Calculated properties

PBEsol gives NbW3 [Cmmm] (-3% biaxial strain in the (001) plane) a DOS within ~0.2 eV of EF of 0.436 states/eV per atom, an E_strained − E_unstrained of 47.97 meV atom⁻¹ and an average in-plane stress (tensile positive) of -16.97 GPa.

PBE gives WTiO4 [Cmmm] (+0.75% biaxial strain in the (001) plane) a DOS within ~0.2 eV of EF of 0.628 states/eV per atom, an E_strained − E_unstrained of 1.485 meV atom⁻¹ and an average in-plane stress (tensile positive) of 2.985 GPa.

rSCAN gives MnFe3 [Cmmm] a DOS within ~0.2 eV of EF of 1.609 states/eV per atom and a ⟨vF⟩ of 2.998 10⁵ m/s.

rSCAN gives CsSrAl7Ge [P4mm] (remark: doubtful) a DOS within ~0.2 eV of EF of 0.280 states/eV per atom.

PBE predicts that Hf2TiMoSi4 [Pm] (+2% biaxial strain in the (001) plane) has a DOS within ~0.2 eV of EF of 0.617 states/eV per atom, an E_strained − E_unstrained of 9.866 meV atom⁻¹ and an average in-plane stress (tensile positive) of 4.853 GPa.

LAK predicts that CuO [P42/mmc] (+2.4% uniaxial strain along [001]) has a DOS within ~0.2 eV of EF of 0.555 states/eV per atom, a ⟨vF⟩ of 2.955 10⁵ m/s, an E_strained − E_unstrained of 4.774 meV atom⁻¹ and a uniaxial stress (tension positive) of 5.946 GPa.

PBE predicts that La2FeAlO6 [P4/mmm] has a DOS within ~0.2 eV of EF of 0.261 states/eV per atom, a degree of spin polarisation around EF of -57.66 % and a highest spin magnetic moment among all atomic sites of 2.204 μB.

WC gives HfNbMo2C2 [P3m1] a DOS within ~0.2 eV of EF of 0.447 states/eV per atom.

LDA gives ZrPdSe4 [P2/m] (-2.4% uniaxial strain along [001]) a DOS within ~0.2 eV of EF of 0.335 states/eV per atom, an E_strained − E_unstrained of 2.399 meV atom⁻¹ and a uniaxial stress (tension positive) of -1.378 GPa.

PBE predicts that TaMoGeSi3 [Amm2] has a DOS within ~0.2 eV of EF of 0.271 states/eV per atom.

PBE predicts that Cd2SnSe2Te [P3m1] (at 1.5 GPa) has a DOS within ~0.2 eV of EF of 0.137 states/eV per atom.

r²SCAN predicts that MgSn2ZnO4 [Pmmm] has a DOS within ~0.2 eV of EF of 0.272 states/eV per atom.

LDA predicts that stannite Cu2MnSnS4 [I-42m] has a DOS within ~0.2 eV of EF of 0.206 states/eV per atom, a degree of spin polarisation around EF of 27.77 % and a highest spin magnetic moment among all atomic sites of 3.864 μB. In experiments on it, the ordered moment is 4.28 μB (for Mn, at 2 K, by neutron diffraction, on a single crystal).

LDA gives AlWN2 [P-3m1] a DOS within ~0.2 eV of EF of 0.233 states/eV per atom and a ⟨vF⟩ of 7.332 10⁵ m/s.

PBE+D3(BJ) predicts that 1T-PtSe2 (+2% uniaxial strain along [0001], other dimensions held) has a DOS within ~0.2 eV of EF of 0.237 states/eV per atom, a ⟨vF⟩ of 4.484 10⁵ m/s, an E_strained − E_unstrained of 1.262 meV atom⁻¹ and a uniaxial stress (tension positive) of 1.069 GPa.

WC gives NbZn2 [Fd-3m] (remark: doubtful) a DOS within ~0.2 eV of EF of 0.367 states/eV per atom.

LDA gives Ge2Si3C3Sn2 [P3m1] a DOS within ~0.2 eV of EF of 0.208 states/eV per atom.

PBE predicts that Nb5C2N3 [Immm] (+2.4% biaxial strain in the (001) plane) has a DOS within ~0.2 eV of EF of 0.447 states/eV per atom, an E_strained − E_unstrained of 19.92 meV atom⁻¹ and an average in-plane stress (tensile positive) of 12.05 GPa.

PBEsol gives CuCoAl2 [Fm-3m] (on the lattice of IrCoAl2) a DOS within ~0.2 eV of EF of 0.530 states/eV per atom, a ⟨vF⟩ of 5.428 10⁵ m/s and a highest spin magnetic moment among all atomic sites of 0.000 μB.

PBEsol gives HfZrTiN3 [P3m1] (+1% biaxial strain in the (0001) plane, other dimensions held) a DOS within ~0.2 eV of EF of 0.348 states/eV per atom, an E_strained − E_unstrained of 4.024 meV atom⁻¹ and an average in-plane stress (tensile positive) of 6.067 GPa.

LDA gives VRu [Pm-3m] (on the lattice of VFe) a DOS within ~0.2 eV of EF of 1.235 states/eV per atom and a ⟨vF⟩ of 3.930 10⁵ m/s.

r²SCAN predicts that Ni4GeSi [P-6m2] has a DOS within ~0.2 eV of EF of 0.552 states/eV per atom.

PBE gives In2NP [P-6m2] (remark: doubtful) a DOS within ~0.2 eV of EF of 0.185 states/eV per atom.

r²SCAN predicts that infinite-layer CaCuO2 has a DOS within ~0.2 eV of EF of 0.172 states/eV per atom, a ⟨vF⟩ of 6.824 10⁵ m/s, a Hill shear modulus of 74.24 GPa, a Young's modulus E in the Hill approximation of 188.7 GPa, a C11 of 332.2 GPa and a C12 of 160.9 GPa.

r²SCAN gives Si2C3 [R3m] a DOS within ~0.2 eV of EF of 0.061 states/eV per atom.

PBE gives Ta3V3GaGe [R3] (at 10 GPa) a DOS within ~0.2 eV of EF of 1.458 states/eV per atom.

PBE gives Hg2O [Pn-3m] (remark: doubtful) a DOS within ~0.2 eV of EF of 0.342 states/eV per atom.

PBE+SOC gives an ultrathin sheet of AgTa2S4 a DOS within ~0.2 eV of EF of 0.343 states/eV per atom.

r²SCAN predicts that HgZnGaSb2 [P2/m] has a DOS within ~0.2 eV of EF of 0.391 states/eV per atom.

LAK gives CuMnS2 [R-3m] (remark: not the ground state) a DOS within ~0.2 eV of EF of 0.288 states/eV per atom, a ⟨vF⟩ of 5.985 10⁵ m/s, a degree of spin polarisation around EF of 99.98 % and a highest spin magnetic moment among all atomic sites of 4.157 μB.

TPSS gives TaNbC2 [P4/mmm] (+1.5% uniaxial strain along [110], other dimensions held) a DOS within ~0.2 eV of EF of 0.340 states/eV per atom, a ⟨vF⟩ of 8.502 10⁵ m/s, an E_strained − E_unstrained of 4.500 meV atom⁻¹ and a uniaxial stress (tension positive) of 9.041 GPa.

vdW-DF-cx predicts that Mo2PtNi [Pmmm] has a DOS within ~0.2 eV of EF of 0.843 states/eV per atom and a ⟨vF⟩ of 3.490 10⁵ m/s.